| Compound | Symmetry | measured | Method | Result |
|---|---|---|---|---|
| fcc gold | - | C44 = 42 GPa (cubic, single crystal, 296.5 K) | DFT (PBE) | stiffness matrix element C44 38.58 GPa |
| NbTiCSi | P4/mmm | - | MACE-MPA-0 (machine-learned potential) | stiffness matrix element C44 51.57 GPa; ν$_{VRH}$ 0.328 |
| LiCd7 | P-6m2 | - | MACE-MPA-0 (machine-learned potential) | stiffness matrix element C44 7.65 GPa; ν$_{VRH}$ 0.422; speed of sound (longitudinal, polycrystalline) 2.314 km s⁻¹; polycrystalline shear wave velocity 0.850 km s⁻¹; θ$_{D}$^el 103.2 K |
| hexagonal zinc bismuth antimonide Zn$_{4}$Bi$_{3}$Sb | No. 187 | - | MACE-MPA-0 (machine-learned potential) | stiffness matrix element C44 14.28 GPa; ν$_{VRH}$ 0.416; speed of sound (longitudinal, polycrystalline) 2.697 km s⁻¹; polycrystalline shear wave velocity 1.021 km s⁻¹; θ$_{D}$^el 118.4 K |
| trigonal Ti$_{4}$In$_{2}$NO | No. 164 | - | MACE-MPA-0 (machine-learned potential) | stiffness matrix element C44 69.29 GPa |
| cubic perovskite lead titanium oxide | - | C44 = 62 GPa (cubic paraelectric, 783 K); PbTiO3 (phase not stated): Poisson's ratio = 0.2 (approximate, ceramic with PbTiO3 main phase); PbTiO3 (P4mm): Debye temperature = 337 K (polycrystal, calorimetric, specific heat) | DFT (r2SCAN) | stiffness matrix element C44 109.4 GPa; ν$_{VRH}$ 0.270; speed of sound (longitudinal, polycrystalline) 6.392 km s⁻¹; polycrystalline shear wave velocity 3.587 km s⁻¹; θ$_{D}$^el 517.3 K |
| trigonal ordered In$_{0.75}$Ga$_{0.125}$Al$_{0.125}$N | No. 156 | - | GFN1-xTB (tight binding) | stiffness matrix element C44 26.69 GPa; ν$_{VRH}$ 0.322; empirical Vickers hardness estimate 4.979 GPa; speed of sound (longitudinal, polycrystalline) 4.646 km s⁻¹; polycrystalline shear wave velocity 2.379 km s⁻¹; θ$_{D}$^el 314.9 K |
| tetragonal yttrium cobalt aluminum arsenide Y$_{2}$Co$_{2}$AlAs | No. 99 | - | PET-OMat-S (machine-learned potential) | stiffness matrix element C44 44.19 GPa |
| tetragonal Ba$_{2}$Co$_{2}$OS$_{2}$F$_{2}$ | No. 139 | - | PET-OMat-S (machine-learned potential) | stiffness matrix element C44 32.04 GPa |
| Y4GaSb | R-3m | - | PET-MAD-S 1.6 (machine-learned potential) | stiffness matrix element C44 15.37 GPa |
| tetragonal ordered Sc$_{0.8}$Al$_{0.2}$N | No. 139 | - | DFT (PBE) | stiffness matrix element C44 172.0 GPa; ν$_{VRH}$ 0.192; speed of sound (longitudinal, polycrystalline) 9.882 km s⁻¹; polycrystalline shear wave velocity 6.101 km s⁻¹; θ$_{D}$^el 901.4 K |
| trigonal Cd$_{3}$Zn$_{3}$STe$_{5}$ | No. 156 | - | PET-OMat-S+D3(BJ) (machine-learned potential) | stiffness matrix element C44 14.31 GPa; ν$_{VRH}$ 0.338; speed of sound (longitudinal, polycrystalline) 3.486 km s⁻¹; polycrystalline shear wave velocity 1.726 km s⁻¹; θ$_{D}$^el 186.1 K |